## rhombohedral AgBiO3 in R-3, no. 148, ε_biax = -2.4% in the (0001) plane, all other strains zero
RPBE results
calculated energy band gap: 0.00 eV
lab value: unstrained AgBiO3 (R-3): optical gap = 0.8 eV (diffuse reflectance)

## orthorhombic HfSiO4 in Cmmm, no. 65
r2SCAN results
ΔEf: -3.22 eV atom⁻¹
lab value: HfSiO4 (hafnon (zircon structure), I41/amd): formation enthalpy = -2050.6 kJ/mol (298 K, drop solution calorimetry)

## rhombohedral ordered Sc0.8Al0.2N in R-3m, no. 166, +2.4% (0001) biaxial strain
PBEsol results
total energy per atom referenced to zero strain: 18.50 meV per atom
mean in-plane stress σ∥ (positive = tensile): 11.36 GPa

## trigonal GeSiCSn in P3m1, no. 156, uniaxial [0001] strain of +3.6%, laterally clamped
LDA results
electronic DOS in a window of about ±0.2 eV centered on the Fermi energy: 0.109 states/eV per atom

## TiMoTe4, 2D form
rev-vdW-DF2 results
remark: doubtful
WF: 4.99 eV

## orthorhombic AlBN2 in Pmm2, no. 25, at p = 4.5 GPa
PBE0 results
calculated smallest direct gap: 4.630 eV

## SnGeSi in P3m1, -2% uniaxial strain along [11-20]
PET-OMAD-S (machine-learned potential) results
total energy per atom referenced to zero strain: 2.763 meV per atom
uniaxial stress (tension positive): -1.733 GPa

## trigonal TiSi2TaC4 in P3m1, no. 156, +1.6% (11-20) biaxial strain
BLYP results
electronic DOS in a window of about ±0.2 eV centered on the Fermi energy: 0.310 states/eV per atom

## rhombohedral ordered GaTe0.5Se0.5 in R3m, no. 160, at p = 4 GPa
PBE+D3(BJ) results
(V − V0)/V0: -9.372 %

## tetragonal BaSrNb2O6 in P4/mmm, no. 123
PBE results
electronic DOS in a window of about ±0.2 eV centered on the Fermi energy: 0.245 states/eV per atom

## SnZn3Se2Te2 in Pm
rev-vdW-DF2 results
ΔEf: -0.31 eV atom⁻¹

## tetragonal Hf3BC2 in I4/mmm, no. 139
PBEsol results
remark: doubtful: it includes the strain energy of another functional's geometry
ΔEf: -0.79 eV atom⁻¹

## tetragonal WNiCuAl in P4mm, no. 99
PBE results
ΔEf: -0.12 eV atom⁻¹

## rock-salt NaCl, at p = 1 GPa
PET-OMat-S (machine-learned potential) results
average volume per atom: 22.2 Å^3/atom
lab value: NaCl (Fm-3m) at ambient pressure: volume = 22.19 Å³/atom (diffraction)

## trigonal CrMnSe2 in P-3m1, no. 164, at p = 10 GPa
r2SCAN results
remark: not the ground state
net magnetization: 1.87 μ_B/atom

## rhombohedral ScBiFe2O6 in R3, no. 146
PW91 results
net magnetization: 0.60 μ_B/atom

## cubic W6PtAl in Pm-3, no. 200
PET-OMat-S (machine-learned potential) results
lowest zone-centre optic mode frequency (negative when imaginary): 88.66 cm-1

## ordered InTe0.5Se0.5, 2D form, uniaxial strain of +2% in the sheet plane, transverse to the shortest primitive vector
LDA results
remark: doubtful
VBM depth below vacuum: 5.44 eV

## MgHfZr2 in Pmm2, at 8 GPa
PBEsol results
a: 2.983 angstrom
lattice parameter b: 5.040 angstrom
lattice constant c: 5.355 angstrom
D_calc: 7.947 g cm⁻³
mean nearest-neighbour (NN) spacing: 2.983 angstrom

## rhombohedral FeIr in R-3m, no. 166, -1.5% (0001) biaxial strain
PBE results
remark: doubtful: the average over energy may be far from the value at the Fermi level itself, and can even change the other way
electronic DOS in a window of about ±0.4 eV centered on the Fermi energy: 0.847 states/eV per atom

## monoclinic Na2CO3 in C2/m, no. 12, +2.4% (100) biaxial strain
revPBE+D3(BJ) results
total energy per atom referenced to zero strain: 4.247 meV per atom
mean in-plane stress σ∥ (positive = tensile): 2.392 GPa

## trigonal Li2RhGaO4 in P-3m1, no. 164
MACE-MPA-0 (machine-learned potential) results
remark: without LO-TO splitting
highest optical phonon frequency at Γ: 818 cm-1

## tetragonal ordered SnS0.5Te0.5 in P4/mmm, no. 123, fixed Pb2STe cell
PBE results
mean nearest-neighbour (NN) spacing: 3.158 angstrom
mean Sn-site bond distance (CN = 6): 3.163 angstrom

## monoclinic Al3B5N8 in Cm, no. 8, uniaxial [100] strain of +1%
r2SCAN results
average volume per atom: 7.6 Å^3/atom

## orthorhombic SnWO5 in Pmn2_1, no. 31, uniaxial [001] strain of +1.6%
PET-OMAD-S (machine-learned potential) results
average volume per atom: 14.1 Å^3/atom

## beta-GaS
PBE+D3 results
lowest zone-centre optic mode frequency (negative when imaginary): 22.27 cm-1

## cubic Mg2LiPd in Fm-3m, no. 225
PBE results
ΔEf: -0.47 eV atom⁻¹

## monoclinic ordered Hf0.5Zr0.5O2 in P2_1/m, no. 11, uniaxial [100] strain of -1%
PBEsol results
electron effective mass m*: 0.79 mₑ

## tetragonal CrMoO6 in P4/mbm, no. 127
PET-OMat-S (machine-learned potential) results
lowest zone-centre optic mode frequency (negative when imaginary): -298.6 cm-1

## orthorhombic La2Ni2Ga3Al in Amm2, no. 38, -3% (010) biaxial strain
r2SCAN+rVV10 results
electronic DOS in a window of about ±0.2 eV centered on the Fermi energy: 0.613 states/eV per atom
total energy per atom referenced to zero strain: 24.76 meV per atom
mean in-plane stress σ∥ (positive = tensile): -6.894 GPa

## GeBiInTe4, 2D form, biaxial strain ε∥ = -1%
PBE results
total energy per atom referenced to zero strain: 1.620 meV per atom
mean normal membrane stress (tension positive): -1.041 N/m

## tetragonal Cu2ZnPbS4 in I-4, no. 82
PBE results
lowest zone-centre optic mode frequency (negative when imaginary): 71.46 cm-1